DFT results

Calculations on Li3NbO4 (Pmn21) with HISS yield a calculated smallest direct gap of 8.129 eV.
Calculations on scheelite lutetium orthovanadate with HSE06 yield a calculated smallest direct gap of 4.331 eV. Experiment gives LuVO4 (I41/amd) a band gap of 3.76 eV (optical absorption).
With r2SCAN, we obtain for a (1 0 0) slab of In5PAs4 (Imm2) (8.5 Å thick film) a calculated smallest direct gap of 1.246 eV.
With HSEsol, we obtain for ZnTe (Pmmn) a calculated smallest direct gap of 1.982 eV. Experiment gives ZnTe (sphalerite, F-43m) a band gap of 2.25 eV (at Γ).
Calculations on a (0 1 0) slab of InGa4Sb5 (Imm2) (10.9 Å thick film) with HSE06 yield a calculated smallest direct gap of 1.228 eV.
With HSE12s, we obtain for a (0 1 0) slab of RbHgF2Br (P2_1/m) (4.8 Å thick film) a calculated smallest direct gap of 4.384 eV.
Calculations on a 2D slab of CdAt2 (R-3m) (1 monolayer) with r2SCAN+D3(BJ) yield a calculated smallest direct gap of 2.498 eV.
With r2SCAN, we obtain for a (11-20) slab of LiAuH2 (R-3m) (11.0 Å thick film) (remark: doubtful: the k-points may have missed a band edge, or a crossing of bands) a calculated smallest direct gap of 1.581 eV.
With LDA, we obtain for germanium selenide (Imm2) a calculated smallest direct gap of 0.886 eV. Measurements on GeSe (Pnma) find a smallest direct gap of 1.15 eV (single crystal, room-temperature absorption).
With r2SCAN+rVV10, we obtain for a 2D slab of LiSnBr3 (Cmc2_1) (1 monolayer) a calculated smallest direct gap of 3.338 eV.
With HSE06, we obtain for TlSe-type thallium indium ditelluride (I4/mcm) a calculated smallest direct gap of 0.865 eV.
Calculations on the (110) surface of half-Heusler VRuSb (F-43m) (10.6 Å film) with r2SCAN (remark: doubtful: the gap is so narrow that the bands may be crossed or inverted) yield a calculated smallest direct gap of 0.256 eV.
With r2SCAN, we obtain for a (0 1 0) slab of scandium dioxide (C2/m) (10.1 Å thick film) a calculated smallest direct gap of 3.349 eV.
Calculations on a sheet of GeP (R3m) (3 layers) with PBEsol yield a calculated smallest direct gap of 1.367 eV. When bulk GeP (C2/m) is measured, the band gap is 0.9 eV.
With HSE06, we obtain for a (0 1 0) slab of MgZn2S3 (Imm2) (11.6 Å thick film) a calculated smallest direct gap of 3.796 eV.
With PBEsol+D3, we obtain for a (0 1 0) slab of gallium monoxide (Immm) (6.0 Å thick film) a calculated smallest direct gap of 1.990 eV.